First-principles data

PBEsol, Reuss's bound at 300 K run on cubic LiHo2In in No. 225 finished: BR (300 K, PBEsol) = 52 GPa
r2SCAN+rVV10 run on trigonal K2PdF6 in No. 164 finished: E_f = -2.37 eV/atom; vs measured: formation enthalpy = -2.349 eV per atom (at 298 K, by solution calorimetry)
r2SCAN+D4 run on orthorhombic TiGeTe4 in No. 36 finished: average volume per atom = 28.6 Å^3/atom
hybrid DFT (HSE06) run on orthorhombic KAgO in No. 72 finished: computed minimum direct band gap = 2.68 eV
r2SCAN+rVV10 run on orthorhombic BiSI in No. 59 finished: total magnetic moment per atom = 0.00 Bohr magnetons per atom
vdW-DF-cx run on orthorhombic BiSF in No. 31 finished: theoretical density = 8.08 g cm⁻³
DFT (r2SCAN) run on SrZn in P63/mmc finished: bandwidth of hyperbolic dispersion = 0.00 eV, C* value in CIELAB colour space = 4, L* colour parameter = 77, CIE a* = -1, b* = -4, minimum principal-axis plasma energy ħω_p,min = 1.71 eV
DFT (r2SCAN) run on monoclinic SrAlSiN3 in No. 9 finished: theoretical density = 4.18 g cm⁻³, decomposition energy ΔEd (compound minus competing phases) = 5 meV per atom, E_coh = 5.54 eV/atom; vs measured: SrAlSiN3 (orthorhombic, Cmc21): density = 4.145 g/cm³ (calculated from X-ray cell)
DFT (r2SCAN) run on hexagonal NbAlB4 in No. 191 finished: ρph(300 K) along the best-conducting direction (r2SCAN) = 7.15 μΩ·cm, r2SCAN electrical resistivity anisotropy ratio (max/min) = 1.54, electrical resistivity due to phonon scattering at 77 K, calculated with Ziman's formula and the r2SCAN functional = 0.46 μΩ·cm, phonon-limited (1/ρ)(dρ/dT) at T = 300 K = 0.489 % per K, Drude momentum relaxation time at T = 300 K calculated with r²SCAN = 27.2 fs, r2SCAN plasma frequency = 4.71 eV
DFT (PBEsol) run on LiY2Si2 in P4/mbm finished: average volume per atom = 20.8 Å^3/atom
DFT (r2SCAN) run on rhombohedral LiRh4AlGe2 in No. 166 finished: theoretical density = 9.35 g cm⁻³, E_coh = 5.07 eV/atom, density of states at the Fermi level = 0.266 per eV per atom
DFT (r2SCAN) run on Na2TaH5 in R-3m finished: average volume per atom = 9.9 Å^3/atom
r2SCAN, harmonic run on hexagonal YbZnSn in No. 186, element: Zn finished: softest optical mode frequency at the Γ point (r2SCAN, negative for an unstable mode) = 82 1/cm, max. phonon frequency at q = 0 (r2SCAN, without NAC) = 178 1/cm, ω_min at cell-doubling q-points (r2SCAN, negative if imaginary) = 52 1/cm, phonon ω_min (r2SCAN, negative if imaginary, else 0) = 0 1/cm, maximum phonon energy ħω_max (r²SCAN) = 183 1/cm, first moment of the normalized r2SCAN phonon density of states = 110 1/cm
r2SCAN+rVV10 run on orthorhombic Ca2InN in No. 63 finished: α_sol (flat surface) = 52 %, −ε′/ε″ (633 nm) = 0.00, optical reflectance for 633 nm light = 47 %
hybrid DFT (HSE06) run on trigonal Ba2PdTiO6 in No. 156 finished: computed energy gap = 3.80 eV
DFT (r2SCAN) run on cubic TlBa2TaO6 in No. 225 finished: electron effective mass m* = 0.37 m0